Calculated properties

Compound & Space group & Case & Theory & Calculated band gap [eV] & experiment \\
\hline
LaTe$_2$ & C2/m, no. 12 & - & HSE & 1.75 & - \\
RbBaTaS$_4$ & Pnma, no. 62 & - & HSE & 3.42 & - \\
BiScO$_4$ & P2/c, no. 13 & - & HSE & 2.79 & - \\
wurtzite-stannite Cu$_2$HgSiS$_4$ & - & - & HSE & 1.68 & - \\
MgZn$_3$Se$_4$ & I$\bar{4}$2m, no. 121 & - & r²SCANh & 2.78 & - \\
Sn3SiO5 & Cc & - & HSE & 2.45 & - \\
CaCdSe$_2$ & P$\bar{4}$m2, no. 115 & - & r²SCAN+rVV10 & 2.04 & - \\
Ca$_4$Te$_3$S & P4/mmm, no. 123 & - & r²SCAN+rVV10 & 1.85 & - \\
SrAgP & P6$_3$/mmc, no. 194 & - & HSE & 0.90 & - \\
alpha-MnS & - & - & HSE & 2.82 & - \\
NbS3-I & P-1 & - & G0W0 with spin-orbit coupling & 1.10 & band gap = 1.0 eV (photoconduction edge) \\
Sc$_5$GeS$_5$ & C2/m, no. 12 & - & r²SCAN & 0.00 & - \\
hexagonal RbMgF3 & P63/mmc & - & HSE & 9.33 & - \\
LaCoSn$_2$ & P4/nmm, no. 129 & - & r²SCAN+rVV10 & 0.00 & - \\
RhSbAs & P21/c & - & HSE & 0.59 & band gap = 0.4 eV (ceramic, 300 to 500 K, approximate thermal gap, sintered sample, resistivity vs temperature) \\
KCuSn$_3$ & I4mm, no. 107 & no spin & r²SCAN+rVV10 & 0.00 & - \\